Calculations on Sr$_4$AsBiO (I4mm, No. 107) (on the lattice of Sr4PBiO) with GGA-PBEsol yield a lowest optical phonon at the zone centre (negative if imaginary) of 61.05 cm⁻¹.
With r²SCAN, we obtain for MgPtPdSi (F-43m, No. 216) a formation energy of -0.6 eV/atom.
Calculations on HfV$_3$S$_3$Se$_5$ (P3m1, No. 156) (on the lattice of HfSn3S3Se5) with HSE06+D3(BJ) yield a calculated band gap of 0.0 eV.
Calculations on CaScZn$_4$ (Pmmm, No. 47) (+2% biaxial strain in the (001) plane) with r²SCAN yield a volume of 19 Å³/atom.
Calculations on MgCd$_2$ZnO$_4$ (R3m, No. 160) with mBJ yield an electron effective mass of 0.38 m_e.
With PET-OMAD-S (machine-learned potential), we obtain for CuAu-ordered copper aluminum disulfide a volume of 18 Å³/atom. As measured, CuAlS2 (I-42d) has a volume of 18.38 Å³/atom (diffraction).
Calculations on MgIr$_2$Sn$_2$ (P-3m1, No. 164) with HSE yield a lowest optical phonon at the zone centre (negative if imaginary) of 82.35 cm⁻¹.
With PET-OMat-S (machine-learned potential), we obtain for LaRuNAs (P4/nmm, No. 129) an elastic constant C44 of 73.14 GPa, a Poisson's ratio (Hill average) of 0.300, a longitudinal speed of sound in a polycrystal of 5.364 km/s, a transverse speed of sound in a polycrystal of 2.867 km/s and an elastic Debye temperature of 367.1 K.
Calculations on Pd$_9$InSn$_2$ (P-3m1, No. 164) with PET-OMat-S (machine-learned potential) yield a bulk modulus of 143 GPa.
With r2SCAN-L, we obtain for LaZnGe$_2$Si (I4mm, No. 107) a density of states within about 0.2 eV of the Fermi level of 0.340 states/eV per atom.
With LDA, we obtain for CrCuTe$_4$ (P2/m, No. 10) (+1.5% biaxial strain in the (100) plane) a calculated band gap of 0.0 eV.
Calculations on Ta5WCN5 (No. 156) with LDA yield a density of states within about 0.4 eV of the Fermi level of 0.224 states/eV per atom.
Calculations on Ca$_2$Cu$_2$Ge$_2$C (C2/m, No. 12) with r²SCAN (remark: without LO-TO splitting) yield a highest zone-center phonon of 763 cm-1.
With HSE, we obtain for Ba$_4$In$_5$GaSi$_2$ (Imm2, No. 44) a calculated band gap of 0.0 eV.
Calculations on α-tungsten diphosphide (-3% biaxial strain in the (100) plane) with rMS-RPBEl yield a density of states within about 0.2 eV of the Fermi level of 0.292 states/eV per atom, an energy relative to the unstrained cell of 35.52 meV/atom and a mean in-plane stress, positive in tension of -13.31 GPa.
Calculations on Ta2NbV3Mn6 (Cmmm) (+3% biaxial strain in the (010) plane) with r2SCAN+SOC yield a density of states within about 0.4 eV of the Fermi level of 0.391 states/eV per atom.
Calculations on Sr2Zn2BiSbF2 (P4mm) (on the lattice of Ba2Zn2BiSbF2) with r2SCAN+rVV10+SOC (remark: doubtful: the gap is so narrow that the bands may be crossed or inverted) yield a calculated smallest direct gap of 0.072 eV.
Calculations on LaCeIr$_2$Ga$_6$ (Amm2, No. 38) with r²SCAN (remark: without LO-TO splitting) yield a highest zone-center phonon of 251 cm-1.
With GGA-PBEsol, we obtain for Sc$_2$HfCu (P4/mmm, No. 123) a resistivity times mean free path, ρλ (mean over directions) of 11.96 10⁻¹⁶ Ω m², a resistivity times mean free path, ρλ (in the basal plane) of 10.34 10⁻¹⁶ Ω m², a resistivity times mean free path, ρλ (along c) of 17.44 10⁻¹⁶ Ω m², a Poisson's ratio (Hill average) of 0.283, a longitudinal speed of sound in a polycrystal of 4.513 km/s and a transverse speed of sound in a polycrystal of 2.481 km/s.
Calculations on ordered Sr$_{0.5}$Ca$_{0.5}$F (R-3m, No. 166) with GGA-PBEsol (remark: doubtful) yield a mean Fermi velocity of 2.722 10⁵ m/s.
Calculations on manganese thiogallate (MnGa$_2$S$_4$) (I-4, No. 82) (+3% biaxial strain in the (001) plane) with HSE yield a lattice constant a of 5.676 Å, a lattice constant c of 9.923 Å, a density of 3.351 g/cm³ and a strain normal to the (001) plane of -3.478 %. In experiments on unstrained MnGa2S4 (I-4), a = 5.46 Å (single crystal, X-ray diffraction). In experiments on unstrained MnGa2S4 (α, C2/c), the density is 3.6 g/cm³ (X-ray density).
Calculations on KNaHfF$_6$ (P312, No. 149) with GGA-PBEsol yield a volume of 18 Å³/atom.
Calculations on Mg$_2$HgZn$_5$S$_8$ (P3m1, No. 156) with HISS yield an electron effective mass of 0.28 m_e.
Calculations on VNi (P2$_1$/m, No. 11) (+1.6% uniaxial strain along [010]) with HSE12s yield a calculated band gap of 0.0 eV.